Computed values

## B2 YZn, (001) biaxial strain, ε = +1%
r²SCAN results
resistivity from phonons at 300 K (in the basal plane): 37.97 μΩ cm
resistivity from phonons at 300 K (along c): 44.66 μΩ cm
electron-phonon coupling constant λ: 0.551
electrons' mean free path at 300 K: 3.103 nm
experiment: unstrained YZn (β' (ordered beta-brass type), Pm-3m): resistivity 30 μΩ cm (single crystal, 298 K, approximate value)

## MoB [P-6m2], on the lattice of MoC
PBEsol results
remark: doubtful
resistivity from phonons at 300 K (in the basal plane): 33.65 μΩ cm
resistivity from phonons at 300 K (along c): 20.34 μΩ cm
electron-phonon coupling constant λ: 1.591
electrons' mean free path at 300 K: 2.008 nm
experiment: unstrained MoB (β, Cmcm): resistivity 25 μΩ cm (298 K); unstrained MoB (β, rhombic, Cmcm): resistivity 25 μΩ cm

## InGaNSb [R3m]
PBEsol results
remark: doubtful
resistivity from phonons at 300 K (in the basal plane): 39.37 μΩ cm
resistivity from phonons at 300 K (along c): 78.93 μΩ cm
electron-phonon coupling constant λ: 0.428
electrons' mean free path at 300 K: 8.679 nm

## Ta2WCN2 [P3m1]
PBEsol results
remark: doubtful
resistivity from phonons at 300 K (in the basal plane): 25.61 μΩ cm
resistivity from phonons at 300 K (along c): 60.02 μΩ cm
electron-phonon coupling constant λ: 0.079
electrons' mean free path at 300 K: 26.06 nm

## NaTiS2 [R-3m]
PBEsol results
remark: doubtful
resistivity from phonons at 300 K (in the basal plane): 112.5 μΩ cm
resistivity from phonons at 300 K (along c): 1049 μΩ cm
electron-phonon coupling constant λ: 1.055
electrons' mean free path at 300 K: 1.179 nm

## C15 ZrMo2 [Fd-3m], +1.2% biaxial strain in the (001) plane
PBEsol results
resistivity from phonons at 300 K (in the basal plane): 13.17 μΩ cm
resistivity from phonons at 300 K (along c): 13.53 μΩ cm
electron-phonon coupling constant λ: 0.296
electrons' mean free path at 300 K: 9.297 nm

## Be [P63/mmc], uniaxial [0001] strain of -2.4%
PBEsol results
remark: doubtful
resistivity from phonons at 300 K (in the basal plane): 3.060 μΩ cm
experiment: unstrained Be (P63/mmc): resistivity 3.12 μΩ cm (in the basal plane, 298 K)

## NbWCN [P3m1]
PBEsol results
resistivity from phonons at 300 K (in the basal plane): 21.75 μΩ cm
resistivity from phonons at 300 K (along c): 25.78 μΩ cm
electron-phonon coupling constant λ: 0.290
electrons' mean free path at 300 K: 9.874 nm

## Ti2AlB [P63/mmc], lattice fixed to that of Ti2AlC
PBEsol results
resistivity from phonons at 300 K (in the basal plane): 26.22 μΩ cm
resistivity from phonons at 300 K (along c): 85.69 μΩ cm
electron-phonon coupling constant λ: 0.567
electrons' mean free path at 300 K: 3.330 nm

## Zr2CN [R3m]
PBEsol results
resistivity from phonons at 300 K (in the basal plane): 22.44 μΩ cm
resistivity from phonons at 300 K (along c): 19.74 μΩ cm
electron-phonon coupling constant λ: 0.337
electrons' mean free path at 300 K: 7.879 nm

## Ti2Ga [P63/mmc]
PBEsol results
resistivity from phonons at 300 K (in the basal plane): 89.55 μΩ cm
resistivity from phonons at 300 K (along c): 36.83 μΩ cm
electron-phonon coupling constant λ: 0.660
electrons' mean free path at 300 K: 1.881 nm

## AlB2-type ZrB2, 2.5 GPa
PBEsol results
resistivity from phonons at 300 K (in the basal plane): 4.324 μΩ cm
resistivity from phonons at 300 K (along c): 5.436 μΩ cm
electron-phonon coupling constant λ: 0.113
electrons' mean free path at 300 K: 52.54 nm
experiment: ZrB2 (C32, P6/mmm) at ambient pressure: resistivity 9 μΩ cm (293 K); ZrB2 (hexagonal, P6/mmm) at ambient pressure: resistivity 9.2 μΩ cm

## Lu [P63/mmc]
r²SCAN results
resistivity from phonons at 300 K (in the basal plane): 73.16 μΩ cm
resistivity from phonons at 300 K (along c): 31.54 μΩ cm
electron-phonon coupling constant λ: 0.656
electrons' mean free path at 300 K: 2.293 nm
experiment: resistivity 76.6 μΩ cm (in the basal plane, 295 K, handbook value), resistivity 34.7 μΩ cm (single crystal, along c, 298 K), electron–phonon coupling constant 0.31

## fcc Ag, (001) biaxial strain, ε = -1.5%
PBEsol results
remark: doubtful: the k-mesh, or the interpolation on it, may be too coarse
resistivity from phonons at 300 K (in the basal plane): 1.601 μΩ cm
resistivity from phonons at 300 K (along c): 1.612 μΩ cm
electron-phonon coupling constant λ: 0.120
electrons' mean free path at 300 K: 53.58 nm
experiment: unstrained Ag (Fm-3m): resistivity 1.6 μΩ cm (300 K), resistivity 1.59 μΩ cm (DC), electron–phonon coupling constant 0.1 (point-contact (transport-like) lambda, free-electron model, point-contact spectroscopy)

## hexagonal MoP
PBEsol results
resistivity from phonons at 300 K (in the basal plane): 11.49 μΩ cm
resistivity from phonons at 300 K (along c): 8.297 μΩ cm
electron-phonon coupling constant λ: 0.266
electrons' mean free path at 300 K: 11.23 nm

## fcc Ca [Fm-3m], (111) biaxial strain, ε = -1%
PBEsol results
resistivity from phonons at 300 K (in the basal plane): 10.31 μΩ cm
resistivity from phonons at 300 K (along c): 10.38 μΩ cm
electrons' mean free path at 300 K: 15.45 nm
experiment: unstrained Ca (Fm-3m): resistivity 3.36 μΩ cm (293 K), resistivity 3.36 μΩ cm (electrical conductivity)